compound & space group & system & theory & remark & result & experiment \\
\hline
Sn$_{2}$CuAg$_{5}$ & No. 6 & +1% biaxial strain in the (001) plane & PBE & - & longest Ag–neighbour distance in the first coordination sphere 3.094 Å & - \\
RuZrSr$_{2}$O$_{6}$ & No. 12 & - & revTPSS & - & magnetic moment per atom 0.00 Bohr magnetons per atom & - \\
ordered Ge$_{0.5}$Sn$_{0.5}$O & No. 99 & at 2 GPa & PBE+D3(BJ) & - & average volume per atom 15.0 Å³/atom & - \\
hexagonal diamond tin & - & -3% biaxial strain in the (11-20) plane, other dimensions held & PBEsol & - & mean nearest-neighbour (NN) spacing 2.766 Å; shortest Sn–neighbor distance in the first coordination shell 2.766 Å; longest Sn–neighbour distance in the first coordination sphere 2.777 Å & - \\
HfNF & No. 2 & +1% biaxial strain in the (001) plane & PBE & - & energy relative to the unstrained structure 1.374 meV/atom; average in-plane stress (tensile positive) 1.871 GPa & - \\
arsenic triselenide (As$_{2}$Se$_{3}$) & - & 2D sheet & PBE0@PBE & - & calculated bandgap energy 1.82 eV & - \\
GaBP$_{2}$ & No. 156 & - & PBE & - & directional harmonic mean hole mass ⟨1/m$_{h}$*⟩⁻¹ 0.325 mₑ & - \\
CdZn4Te5 & I-4m2 & - & LDA & - & average electron effective mass 0.08 mₑ & - \\
Al$_{2}$GaInN$_{4}$ & No. 6 & +0.75% biaxial strain in the (010) plane & PBEsol & - & average electron effective mass 0.19 mₑ & - \\
SiGeN$_{2}$F$_{2}$ & No. 65 & at 1.5 GPa & HSE06@PBE & - & calculated bandgap energy 2.77 eV & - \\
ordered Zr$_{0.5}$Hf$_{0.5}$Ge & No. 59 & - & PBE & - & formation energy from the elements -0.54 eV/atom & - \\
ordered Ge$_{0.25}$Si$_{0.75}$O$_{2}$ & No. 65 & -0.75% uniaxial strain along [010] & HSE06+D3(BJ) & - & calculated lowest direct band-gap energy E$_{dir}$ 5.664 eV & - \\
AuLiS & No. 70 & - & PBE+D3(BJ) & without LO-TO splitting & highest-frequency Γ mode without LO–TO splitting 393 1/cm & - \\
W4MoN5 & P-6m2 & -1% biaxial strain in the (0001) plane & LAK & - & average volume per atom 10.2 Å³/atom & - \\
Sn$_{3}$Ni$_{2}$Dy$_{3}$ & No. 63 & - & PBE & - & average volume per atom 22.2 Å³/atom & - \\
tritungsten carbide (W$_{3}$C) & No. 62 & -1.6% biaxial strain in the (010) plane & PBEsol & - & average volume per atom 12.7 Å³/atom & - \\
Ag2PdH4 & I4/mmm & - & PBEsol & - & wavenumber of the lowest-lying optical phonon at the Brillouin zone centre (negative if imaginary) -349.6 1/cm & - \\
AlSb & F-43m & -3% uniaxial strain along [111] & PBE & - & wavenumber of the lowest-lying optical phonon at the Brillouin zone centre (negative if imaginary) 307.8 1/cm & - \\
Ni$_{4}$Pd$_{4}$CoFe$_{3}$ & No. 25 & - & PBEsol & - & D(E) averaged from about 0.4 eV below to about 0.4 eV above E$_{F}$ 0.845 states/eV per atom; spin polarisation of the electronic states near the Fermi level -59.30 %; largest atomic spin magnetic moment 3.086 μ_B & - \\
TiCeKO$_{4}$ & No. 129 & - & MACE-MPA-0 (machine-learned potential) & - & formation energy from the elements -3.09 eV/atom & - \\
In$_{5}$Y$_{3}$N$_{8}$ & No. 35 & +2.4% biaxial strain in the (001) plane & PET-OMAD-S (machine-learned potential) & - & average volume per atom 13.7 Å³/atom & - \\
NbZrSi$_{2}$ & No. 47 & - & PET-OMat-S (machine-learned potential) & - & average volume per atom 17.1 Å³/atom & - \\
WTiO$_{5}$ & No. 31 & -0.5% biaxial strain in the (010) plane & PBE & - & energy relative to the unstrained structure 0.748 meV/atom; average in-plane stress (tensile positive) -1.797 GPa & - \\
ordered Cd$_{0.25}$Hg$_{0.75}$Se & No. 215 & -0.5% biaxial strain in the (001) plane & PBEsol0 & - & calculated bandgap energy 0.00 eV & - \\
In$_{4}$Ni$_{2}$Ho$_{2}$Lu$_{3}$ & No. 55 & - & PBE & - & average volume per atom 22.7 Å³/atom & - \\
Mg2TiGeO6 & R3 & at 10 GPa & PBE & - & average electron effective mass 1.48 mₑ & - \\
Zr4S7Se & Pm & - & PBE+D3(BJ) & - & formation energy from the elements -1.62 eV/atom & - \\
Zr$_{5}$C$_{2}$N$_{3}$ & No. 166 & - & MACE-MPA-0 (machine-learned potential) & - & formation energy from the elements -1.45 eV/atom & - \\
tellurium dichloride (TeCl$_{2}$) & No. 136 & - & r²SCAN+D3(BJ) & doubtful & a-axis length 7.933 Å & - \\
Nb2Cr2CN & P4mm & - & LDA (VWN) & - & calculated bandgap energy 0.00 eV & - \\
ordered NbS$_{1.5}$Te$_{0.5}$ & No. 164 & - & rev-vdW-DF2 & doubtful & D(E) averaged from about 0.4 eV below to about 0.4 eV above E$_{F}$ 0.738 states/eV per atom & - \\
SnNiCu$_{2}$ & No. 216 & at 5 GPa & PBE & - & average volume per atom 13.5 Å³/atom & SnNiCu2 (Fm-3m) at ambient pressure: volume = 13.26 Å³/atom (diffraction) \\